DFT results

r²SCAN+rVV10 predicts that ScAlN2 (R-3m) (remark: doubtful: it includes the strain energy of another functional's geometry) has an E_form of -1.83 eV per atom. DFT (PBEsol) gives wurtzite ZnS (P63mc) a hole effective mass mh* harmonically averaged over directions of 0.426 m_0. In the lab, ZnS (P63mc) shows a hole mass of 0.49 m_e (in the basal plane, top). DFT (PBEsol) predicts that hexagonal La2O3 (P-3m1) (+3% uniaxial strain along [11-20], other dimensions held) has a strain energy of 8.703 meV per atom and a uniaxial tensile stress (negative in compression) of 5.940 GPa. DFT (PBEsol) gives SrRuO3 (P4/mmm) a N(E) within ~0.4 eV of EF of 0.655 states/eV per atom and a maximum atom-resolved spin moment of 1.011 μB. As measured, SrRuO3 (Pnma) has an ordered moment of 1.4 μB (for Ru, neutron powder diffraction). DFT (PBE) gives ε-Ag3Sn (Pmmn) (uniaxially strained by +1.5% along [100]) a N(E) within ~0.2 eV of EF of 0.284 states/eV per atom, a strain energy of 0.775 meV per atom and a uniaxial tensile stress (negative in compression) of 0.949 GPa. DFT (PBEsol) predicts that a two-dimensional crystal of PbO (uniaxial Δa/a0 = +2% at fixed transverse dimensions, with a the shortest lattice vector) has an electron affinity of 2.22 eV. DFT (PBEsol) gives WCo3PtNi3 (P-4m2) (uniaxially strained by +1% along [110]) a calculated E_gap of 0.00 eV. DFT (PBEsol) predicts that Au3Ag3Ga2 (P-6m2) (fixed Au3Ag3Sn2 cell) has a mean nearest-neighbour (NN) spacing of 2.935 Å and an average Ga-site bond length (12 nearest neighbors) of 2.959 Å.